Computed values

[r²SCAN] ScAlNb2O8 (space group Cm), neutral Nb vacancy (5-fold site), 36-atom cell: net spin magnetisation per cell = 5 μ_B, maximum local spin moment = 1.413 μ_B
[LDA] Li2CaI4 (space group C2/m, No. 12) (remark: doubtful: it includes the strain energy of another functional's geometry): ΔHf = -1.66 eV per atom
[PBEsol] NiAuSnBi (space group P3m1), (11-20) surface, 8.4 Å film: electron work function = 4.48 eV
[HSE06+D3(BJ)] WMo3S7Te (space group Pm), neutral Te interstitial, 24-atom cell, from the pure elements (remark: doubtful: it includes the strain energy of another functional's geometry): E_f = 2.12 eV
[HSE06+D3] Sb2STe2 (space group Pm, No. 6), nanosheet, 2-layer: average nearest-neighbour interatomic distance = 2.731 Å, height difference Δz between the highest and lowest atoms = 17.69 Å, average interlayer spacing = 10.22 Å
[r2SCAN+rVV10] FrSrF3 (space group Pm-3m), neutral Sr vacancy, 35-atom cell, from the pure elements: E_f = 14.74 eV
[TM] ScNi2Zn (space group P4/mmm, No. 123), (1 1 0) slab, 11.0 Å thick film: electron work function = 4.18 eV
[LDA] Cs2KMoCl6 (space group Fm-3m): magnetic moment = 0.30 μ_B/atom
[HSE06] ScInAlN3 (space group C2/c, No. 15), (0 1 0) slab, 9.3 Å thick film: calculated E_gap = 0.69 eV
[r²SCAN] Ti2Sn (space group I4/mmm, No. 139): atomic volume = 18.2 Å³/atom [experiment: Ti2Sn (P63/mmc): volume 17.81 Å³/atom (diffraction)]
[r²SCAN] Sc5ZrRu6 (space group C2/m, No. 12), Sc-site Y (site 3 of 3), 1 in every 10 substituted: unit-cell parameter a = 7.884 Å, b lattice parameter = 13.65 Å, lattice parameter c = 4.559 Å, average of the 8 shortest interatomic distances from the doping site = 2.838 Å, ΔV_atom/V_atom = 1.574 %
[HSE06] YNp3H8 (space group Pm-3m): calculated E_gap = 0.00 eV
[r2SCAN+D4] orthorhombic LuGaO3: ΔHf = -3.03 eV per atom
[HSE06+D3(BJ)] ZrNbSnS6 (space group P3m1, No. 156), S-site Se (site 5 of 6), 1 in every 24 substituted (remark: doubtful: it includes the strain energy of another functional's geometry): substitutional energy = 0.35 eV
[WC] SrSn2Te3 (space group C2/m, No. 12), (0 1 0) slab, 20.5 Å thick film: calculated direct gap Eg,dir = 0.246 eV
[PET-OMAD-S (machine-learned potential)] La2Ni4AlP3 (space group P-4m2, No. 115), neutral Al on the P site (4-fold site), 30 atoms per supercell, pure elements as reference: E_f = 0.92 eV
[PBEsol] Mg3Zn2CdSe3Te3 (space group Cm): ΔHf = -0.77 eV per atom
[PBEsol] KLuW2O8 (space group C2/c), neutral O vacancy (site 2 of 4), 24-atom cell, from the pure elements: E_f = 5.87 eV
[r²SCAN] VRu4Ge3 (space group I4/mmm, No. 139), (1 0 0) slab, 4.2 Å thick film: magnetic moment = 0.00 μ_B/atom
[PBEsol+SOC] VCoPtPd (space group I-4m2, No. 119), (1 0 0) slab, 3.7 Å thick film: electron work function = 5.08 eV
[PBEsol] MgPb2S3 (space group Immm, No. 71): minimum optical phonon frequency ω_min at the Γ point (imaginary modes negative) = -71.00 1/cm
[rVV10] HfSn4S3Se7 (space group P3m1, No. 156), neutral Se vacancy (site 7 of 7), 45 atoms per supercell, pure elements as reference: E_f = 0.94 eV
[HSE06] MgCuP (space group P63mc), (10-10) surface, 10.2 Å film: calculated direct gap Eg,dir = 0.809 eV
[r²SCAN] KAcCl4 (space group P4/mmm, No. 123), K-site Li, 1 in every 4 substituted: substitutional energy = 1.08 eV
[PBEsol] Zr4Nb2C3N3 (space group C2/m, No. 12), Zr-site Bi, 1 in every 12 substituted: DOS near EF (about ±0.4 eV) = 0.279 states/eV per atom
[HSE06] Mn3AlB4 (space group Pmmm, No. 47), neutral B vacancy (3-fold site), simulation box of 32 atoms: DOS near EF (about ±0.4 eV) = 0.233 states/eV per atom, spin polarisation in the vicinity of the Fermi level = -32.36 %, net spin magnetisation per cell = 30.9 μ_B, maximum local spin moment = 2.805 μ_B
[HISS] SiSSe (space group P2_1/c, No. 14), nanosheet, 1-layer: calculated direct gap Eg,dir = 4.527 eV
[HSE06] MgMnAu2 (space group P4/mmm), (110) surface, 11.3 Å film: magnetic moment = 1.14 μ_B/atom
[PBEsol] D03 Fe3Ge, Fe-site In (next to 4 Fe and 4 Ge), with 4.17% indium (remark: doubtful: the k-mesh, or the interpolation on it, may be too coarse): net spin magnetisation per cell = 42.2 μ_B
[r²SCAN] TaPd3 (space group P2_1/m, No. 11), Pd-site Cu (site 4 of 4), 1 in every 24 substituted: substitutional energy = 0.75 eV
[HSE06] Au2AgSn (space group P4/mmm, No. 123), neutral Au vacancy, simulation box of 32 atoms: DOS near EF (about ±0.4 eV) = 0.279 states/eV per atom
[vdW-DF-cx] IrSbTe (space group P2_13, No. 198), (0 0 1) slab, 9.6 Å thick film (remark: doubtful: it includes the strain energy of another functional's geometry): surface energy per unit area = 1.30 J/m2